r2SCAN+SOC gives VAg3 (space group Pm-3m) a magnetization M of 0.9 μB/atom. TM predicts that MgCd2HgTe4 (space group P3m1, No. 156) has a computed direct band gap of 0.692 eV. rev-vdW-DF2 predicts that HfTiIr4Zn2 (space group P4/mmm) (P4/mmm order with 100% unlike pairs) has a computed band gap of 0.0 eV. r2SCAN gives LiAgIn2Se4 (space group C2, No. 5) a unit-cell parameter a of 8.598 Å, a cell parameter along the b axis of 11.78 Å, a unit cell dimension c of 6.080 Å, a D_calc of 5.038 g/cm³ and an average nearest-neighbor distance of 2.583 Å. PBEsol+D3 predicts that K5AgO2Se (space group P4/mmm, No. 123) has an electron effective mass m* of 0.47 mₑ. MACE-MPA-0 (machine-learned potential) gives Pb2Hg2SeTe3 (space group Cm, No. 8) a ΔEf of -0.3 eV/atom. PBEsol gives CsFe2Sb2 (space group I4/mmm, No. 139) a volume per atom of 24 Å3/atom. When CsFe2Sb2 (I4/mmm) is measured, the volume is 24.62 Å³/atom (diffraction). vdW-DF3-opt1 predicts that YGe (space group P63/mmc) (started as NiAs type) has a volume per atom of 25 Å3/atom. SG4 gives TaRh3 (space group P63/mmc, No. 194) a volume per atom of 14 Å3/atom. Measurements on TaRh3 (Pm-3m) find a volume of 14.38 Å³/atom (diffraction). MACE-MPA-0 (machine-learned potential) predicts that Bi2RuTiO6 (space group R-3m) (remark: without LO-TO splitting) has an ω_max(Γ) of 623 cm-1. PBEsol predicts that CsInCdCl6 (space group P312, No. 149) (at the lattice parameters of CsGaCdCl6) has a GH of 6.10 GPa, an E_Hill of 16.80 GPa, a single-crystal elastic constant C11 of 35.13 GPa, a single-crystal elastic constant C12 of 21.04 GPa and a single-crystal elastic constant C13 of 18.54 GPa. vdW-DF2 predicts that Co2In2Cu (space group R3m, No. 160) (at the lattice parameters of Co2Ag2Cu) has a computed band gap of 0.0 eV. r2SCAN gives ZnGd3O (space group R-3m, No. 166) a bulk modulus B of 80 GPa. r2SCAN gives RbIn2TlSe4 (space group P-6m2, No. 187) an electron effective mass m* of 0.31 mₑ. r2SCAN predicts that Pb2ZnWO6 (space group I4/m) (at 6 GPa) has a computed direct band gap of 3.049 eV. LDA predicts that Co4Al3Si (space group P4/mmm, No. 123) (at 10 gigapascals) has a computed band gap of 0.0 eV. N12-SX predicts that Y4Pd3Pt (space group P4/mmm) has an electronic DOS in a window of about ±0.2 eV centered on the Fermi energy of 0.374 states/eV per atom. r2SCAN predicts that Ba2UMnO6 (space group Fm-3m, No. 225) has a volume per atom of 15 Å3/atom. PBEsol+DMFT predicts that Fe3CoPt2 (space group P2/m, No. 10) ((010) biaxial strain, ε = -2.4%) has a largest local d moment surviving at long times in the paramagnet of 2.367 Bohr magnetons and a largest instantaneous d-electron local moment of 2.671 Bohr magnetons. optB88-vdW predicts that orthorhombic cadmium titanate (space group Pnma, No. 62) has a computed band gap of 2.2 eV. As measured, it has a band gap of 2.8 eV (powder, diffuse reflectance). r2SCAN predicts that VWZn (space group P3m1, No. 156) has a computed band gap of 0.0 eV. PET-MAD-S 1.6 (machine-learned potential) predicts that Ca4SnTe5 (space group I4/mmm, No. 139) has a GH of 25.92 GPa, an E_Hill of 64.22 GPa, a single-crystal elastic constant C11 of 74.11 GPa, a single-crystal elastic constant C12 of 35.26 GPa, a single-crystal elastic constant C13 of 14.07 GPa and a single-crystal elastic constant C33 of 93.59 GPa. PBEsol gives PtPd3Ni4 (space group I4/mmm, No. 139) a magnetization M of 0.5 μB/atom. PBEsol gives NaCaLuH6 (space group P-6) (-0.8% biaxial strain in the (11-20) plane) a computed direct band gap of 3.465 eV. HSE06 gives Nb2Sn3S2Se8 (space group P3m1, No. 156) an electronic DOS in a window of about ±0.4 eV centered on the Fermi energy of 0.197 states/eV per atom. HSE06 gives NaZnSeH (space group R-3m, No. 166) a computed direct band gap of 3.243 eV. HSE12 gives C18Br2F10N2S2 (space group P21/c, No. 14) (at 8 gigapascals) a computed direct band gap of 2.772 eV. r2SCAN+rVV10 predicts that PdSBr (space group C2/m, No. 12) has a ΔEf of -0.5 eV/atom. r2SCAN gives CuAu5In2 (space group Pmm2, No. 25) (remark: doubtful: the k-mesh, or the interpolation on it, may be too coarse) an electronic DOS in a window of about ±0.2 eV centered on the Fermi energy of 0.310 states/eV per atom. PBEsol predicts that Al3Cu2Co2 (space group C2/m, No. 12) has a D_calc of 6.346 g/cm³, an average nearest-neighbor distance of 2.431 Å, a unit-cell parameter a of 8.731 Å, a cell parameter along the b axis of 2.795 Å, a unit cell dimension c of 7.021 Å and a lattice parameter β (conventional cell) of 95.43 degrees. rMGGAC predicts that MoAlF6 (space group Fm-3m, No. 225) has a largest local magnetic moment (spin contribution) of 2.631 Bohr magnetons. PBEsol predicts that BeCd2SeTe2 (space group Imm2, No. 44) (at the lattice parameters of BeZn2SeTe2) has an electron effective mass m* of 0.39 mₑ.